Computed values

According to DFT-PBE, tetragonal RuPtCo4Si6 in I-42m, tetragonal (remark: doubtful: it includes the strain energy of another functional's geometry) has a heat of formation of -0.26 eV per atom.
At the DFT-PBEsol level, trigonal SrAlSiH in P3m1, trigonal (on the lattice of SrAlGeH) shows an elastic stiffness constant C33 of 56.99 GPa, an elastic stiffness constant C44 of 41.41 GPa, a Poisson's ratio (Voigt–Reuss–Hill average) of 0.180, a polycrystalline longitudinal sound velocity of 5.764 km s⁻¹, a vt (polycrystal) of 3.601 km s⁻¹ and a Debye temperature derived from elastic moduli of 443.5 K.
According to DFT-r2SCAN, AgCu2Ga in F-43m has a DOS near EF (about ±0.2 eV) of 0.255 states/eV per atom and a mean Fermi velocity ⟨vF⟩ of 12.73 10⁵ m/s.
At the Stillinger-Weber (force field) level, trigonal ordered ZnSe0.5Te0.5 in P3m1, trigonal (-1.5% biaxial strain in the (11-20) plane, other dimensions held) (remark: without LO-TO splitting) shows an ω_max(Γ) of 324 1/cm.
At the PBE0 level, trigonal ordered Al0.5In0.5N in P3m1, trigonal shows a calculated minimum direct energy gap of 2.653 eV. As measured, Al0.5In0.5N (alloy, wurtzite, P63mc) has an optical gap of 2.56 eV (film, sputtered on sapphire, degenerate n-type 10^20-10^21 cm-3, Burstein-Moss shifted).
At the PET-OMat-S (machine-learned potential) level, tetragonal MnCr2O4 (manganese chromite) in I41md, tetragonal (remark: doubtful) shows a bulk modulus of 163 GPa. As measured, MnCr2O4 (Fd-3m) has a bulk modulus of 199.2 GPa (powder, synchrotron XRD in diamond-anvil cell to 9 GPa).
According to DFT-PBEsol, cubic cesium cadmium chloride has a frequency of the lowest Γ-point optical mode (negative values denote imaginary frequencies) of 46.54 1/cm.
At the revTPSS level, monoclinic NaAg4Br5 in C2/m, monoclinic (remark: doubtful: it includes the strain energy of another functional's geometry) shows a heat of formation of -0.54 eV per atom.
At the r2SCAN+rVV10 level, Bi2Pd in I4/mmm (+2.4% biaxial strain in the (001) plane) (remark: without LO-TO splitting) shows an ω_max(Γ) of 96 1/cm.
According to DFT-PBE, tetragonal ordered Hf0.5Zr0.5O2 in I41/a, tetragonal (+1% uniaxial strain along [001]) has a calculated minimum direct energy gap of 4.447 eV.
At the Stillinger-Weber (force field) level, trigonal ordered Cd0.5Zn0.5Te in P3m1, trigonal (remark: without LO-TO splitting) shows an ω_max(Γ) of 265 1/cm.
According to MACE-MPA-0 (machine-learned potential), rhombohedral KNbO3 in R3m (started as Cc) has an energy relative to the R3m phase of 0.00 meV atom⁻¹.
According to DFT-PBE, rhombohedral In6As in R-3m, rhombohedral has a cell volume per atom of 34.3 Å³/atom.
According to DFT-PBEsol, AuCu I (-0.5% biaxial strain in the (001) plane) has a strain along the (001) plane normal of 0.734 %.
At the PET-OMat-S (machine-learned potential) level, hexagonal tantalum disilicide shows a cell volume per atom of 14.7 Å³/atom. In the lab, TaSi2 (P6422) shows a volume of 14.47 Å³/atom (diffraction).
At the HSE06@PBE level, a two-dimensional crystal of PbSO4 (lead(II) sulfate) shows a calculated minimum direct energy gap of 5.341 eV.